* trigonal Cu2InGaO4 (No. 164): BLYP calculated energy band gap 0.15 eV
* tetragonal NaIrSi3 (No. 107): LDA calculated energy band gap 0.00 eV
* tetragonal silver tetraiodomercurate (No. 82), (001) in-plane biaxial strain of -1.2%: HSE06@PBE calculated energy band gap 2.16 eV [measured: Ag2HgI4 (I-4): band gap = 2.45 eV (nanostructure, diffuse reflectance)]
* GeSi7 (P3m1): LDA calculated energy band gap 0.37 eV
* cubic ZnIn2S4 (Fd-3m): r²SCAN calculated energy band gap 1.99 eV [measured: band gap = 2.4 eV (spinel, 80 K, photoluminescence and resonant Raman)]
* tetragonal CdHgSnSe4 (No. 82): PBE0 calculated energy band gap 1.79 eV
* trigonal calcium metaantimonate (No. 162), using the PbSb2O6 cell parameters: GLLB-SC calculated energy band gap 5.35 eV [measured: unstrained CaSb2O6 (P-31m): band gap = 5.0 eV (powder, optical)]
* monoclinic ordered Ge0.1Si0.9 (No. 8), using the SnSi9 cell parameters: GGA-PBE calculated energy band gap 0.66 eV
* tetragonal Cd4CI4 (No. 139): r²SCAN calculated energy band gap 0.00 eV
* orthorhombic Ti4AgCu3 (No. 38), (001) in-plane biaxial strain of +1%: GGA-PBEsol calculated energy band gap 0.00 eV
* NaNO2 (Imm2), +0.8% uniaxial strain along [010]: GGA-PBE calculated energy band gap 2.40 eV [measured: unstrained NaNO2 (Imm2): optical gap = 3.22 eV (77 K, optical absorption onset)]
* h-boron nitride (No. 194), -0.8% [11-20] uniaxial strain: GFN1-xTB (tight binding) calculated energy band gap 3.37 eV [measured: unstrained BN (hexagonal, P63/mmc): band gap = 6.4 eV (approximate)]
* tetragonal Ag2AlInTe4 (No. 82): HSE06@PBE calculated energy band gap 1.39 eV
* rhombohedral Cs2FBr (No. 166): HSE06@PBE calculated energy band gap 5.46 eV
* RbAu3Se2 (P-3m1), +3.6% biaxial strain in the (0001) plane: revPBE calculated energy band gap 2.25 eV
* cubic CuRh2Se4 (No. 227), (110) in-plane biaxial strain of -1%: GGA-PBE calculated energy band gap 0.00 eV [measured: unstrained CuRh2Se4 (spinel, Fd-3m): band gap = 0 eV (a metal, no gap)]
* hexagonal tungsten dioxide (No. 194): HSE06@PBE calculated energy band gap 1.84 eV
* ZrCoBi (F-43m), -0.75% uniaxial strain along [110]: LDA calculated energy band gap 1.03 eV
* W2Se3Te (Imm2), -1.5% biaxial strain in the (010) plane, other dimensions held: optB88-vdW calculated energy band gap 0.79 eV
* trigonal In2GaP3 (No. 156): HSE calculated energy band gap 1.48 eV
* tetragonal TaVS5 (No. 107), at 6 gigapascals: rev-vdW-DF2 calculated energy band gap 0.00 eV
* monoclinic ordered Cd0.75Hg0.25Te (No. 6), uniaxial strain ∥ [010]: +3%, transverse dimensions constant: r²SCAN calculated energy band gap 0.49 eV [measured: Cd0.75Hg0.25Te (alloy, F-43m): optical gap = 1.15 eV (film, electrodeposited as x = 0.72, annealed at 300 C with Hg loss, optical absorption)]
* proustite (silver thioarsenite): HSE06@PBE calculated energy band gap 1.67 eV [measured: optical gap = 2.01 eV (with the transitions taken as indirect, at an unstated temperature, from a Tauc plot)]
* tetragonal Zr2N2O (No. 139): HSE calculated energy band gap 2.67 eV
* BCT-zinc oxide, (001) in-plane biaxial strain of +0.5%: HSE06@PBE calculated energy band gap 2.45 eV [measured: unstrained ZnO (phase not stated): band gap = 3.35 eV (bulk, listed as optical band gap)]
* monoclinic ordered Ta1.5Nb0.5O5 (No. 6), -1% [010] uniaxial strain: GGA-PBE calculated energy band gap 2.06 eV
* monoclinic Li2Ag3In3 (No. 8), (001) in-plane biaxial strain of -1.5%: GGA-PBEsol calculated energy band gap 0.00 eV
* cubic GaGe (No. 216): LDA calculated energy band gap 0.00 eV
* Pb2SnTiO6 (P4/mmm): HSE calculated energy band gap 3.04 eV
* trigonal LaInTe3 (No. 156): LDA+SOC calculated energy band gap 0.34 eV
* cubic Ta3Ni2Si (No. 227), at 5 gigapascals: GGA-PBEsol calculated energy band gap 0.00 eV
* CoAuIn2Al2 (R-3m): GGA-PBEsol calculated energy band gap 0.00 eV